DFT results

compound	symmetry	case	theory	volume [A^3/atom]	experimental value
MoPt2	Immm	-	DFT (PBEsol)	14.9	volume 15.06 Å³/atom (diffraction)
tetragonal MnKF₂Cl₂	P4/mmm	-	MACE-MPA-0 (machine-learned potential)	21.9	-
monoclinic NiPd₅Ge₄	Pm	uniaxial [100] strain of -1.5%	DFT (PBEsol)	15.2	-
monoclinic OsKRbO₂F₄	Cm	12 GPa	HSE06 hybrid DFT	13.0	-